DFT results

At the r²SCAN level, Mn_Rh (site 1 of 2) in La₈Rh₅Co (space group I-4, no. 82) (sublattice concentration 1/10) shows a substitution energy of 2.58 eV. According to GGA-PBEsol, CoCu₅Al₄ (space group C2/m, no. 12) has a lowest q = 0 optical phonon frequency ν_opt (minus sign if imaginary) of 95.93 cm^-1. According to r²SCAN, the (11-20) surface plane of MgYAu₄Zn₂ (space group R-3m, no. 166) (9.0 Å thick film) has an average nearest-neighbour interatomic distance of 2.722 angstrom, an extent of the slab's atomic coordinates along the surface normal of 6.976 angstrom and a separation of the closest pair of atoms of 2.670 angstrom. According to r²SCAN, Nᵢ (q = 0) in Sc₃Zn₂Ga (space group P-3m1, no. 164) (36-atom supercell) has a maximum change in position of a host atom of 0.353 angstrom. At the GW (G0W0@r2SCAN) level, the (100) surface of K2SnBr4 (space group C2/m) (6.2 Å film) shows a calculated minimum direct energy gap of 5.410 eV. According to HSE, a neutral Sc-on-Pt antisite (4-fold site) in La2ScPt3Si4 (space group P-4m2) (30-atom cell) has a D(E) averaged from about 0.4 eV below to about 0.4 eV above EF of 0.280 states/eV per atom. At the HSE level, the (0001) surface plane of Eu (space group P6₃/mmc, no. 194) (12.2 Å thick film) (remark: doubtful: it includes the strain energy of another functional's geometry) shows a surface energy per unit area of 0.46 J/m2. According to SevenNet-0 (machine-learned potential), AgCu₅Zn₄ (space group P4/mmm, no. 123) has a formation energy from the elements of -0.05 eV/atom. At the PET-OMAD-S (machine-learned potential) level, Zr substituting for Ta in ZnTa2O6 (space group P42/mnm) (1 in 8) shows a substitution energy of 0.40 eV. At the GGA-PBEsol level, a film, in (110) orientation, of Zr₂TaFe (thickness ≈ 9 Å, Mn substituted for the outermost Fe) shows a workfunction of 4.06 eV. At the GGA-PBEsol level, the (001) surface plane of FeAl₅ (space group Pmma, no. 51) (13.9 Å thick film) shows a workfunction of 4.32 eV. At the r2SCAN+rVV10 level, the (001) surface plane of NiSiO₃ (space group C2/c, no. 15) (9.7 Å thick film) shows a maximum local spin moment of 1.698 Bohr magnetons. At the r²SCAN level, β-TaNO (space group P21/c) shows a mean atomic volume of 10.7 A^3/atom. As measured, it has a volume of 10.66 Å³/atom (diffraction). According to DFT-LDA, Ni₃Si (space group I4/mmm, no. 139) has a D(E) averaged from about 0.4 eV below to about 0.4 eV above EF of 0.933 states/eV per atom. According to HSE, the (110) surface plane of LaScZn₂ (space group P4/mmm, no. 123) (4.9 Å thick film) has a workfunction of 3.20 eV. At the PBEsol+D3(BJ) level, CrB-type YGe (space group Cmcm, no. 63) shows a mean atomic volume of 21.3 A^3/atom. At the rVV10 level, Pt_Ir (site 2 of 2) in RuIr₃ (space group I4/mmm, no. 139) (sublattice concentration 1/24) (remark: doubtful: it includes the strain energy of another functional's geometry) shows a substitution energy of 0.27 eV. According to r²SCAN, the (100) surface plane of Au₂GeBi₂ (space group P-1, no. 2) (7.9 Å thick film) (remark: doubtful: it includes the strain energy of another functional's geometry) has a surface energy per unit area of 0.32 J/m2. According to GGA-PBEsol, the (010) surface of Pd2Au3Sn2 (space group C2/m) (3.5 Å film) has an average nearest-neighbour interatomic distance of 2.657 angstrom, an extent of the slab's atomic coordinates along the surface normal of 2.176 angstrom and a separation of the closest pair of atoms of 2.582 angstrom. According to MACE-MPA-0 (machine-learned potential), V_Al (q = 0) (next to 4 Rh and 4 Ru) in Ru₂RhAl₃ (space group P4/mmm, no. 123) (24-atom cell, μi = μi(pure element)) has a ΔEf of 3.91 eV. At the HSE level, Sr_Ba in Ruddlesden-Popper Ba₂ZrO₄ (space group I4/mmm, no. 139) (sublattice concentration 1/10) (remark: doubtful: it includes the strain energy of another functional's geometry) shows a substitution energy of 0.09 eV. According to r2SCAN+rVV10, a neutral Cu vacancy (site 1 of 3) in CoNiCu3Al5 (space group P4mm) (40-atom cell, from the pure elements) has a ΔEf of 0.45 eV. According to optB88-vdW, Ti₂WRu (space group P4/mmm, no. 123) has a D(E) averaged from about 0.4 eV below to about 0.4 eV above EF of 0.871 states/eV per atom. According to r²SCAN, V_Hg (q = 0) in β-HgB₄O₇ (48-atom supercell) has a mean radial displacement of the defect's first coordination shell (positive outward) of 0.088 angstrom and a maximum change in position of a host atom of 0.175 angstrom.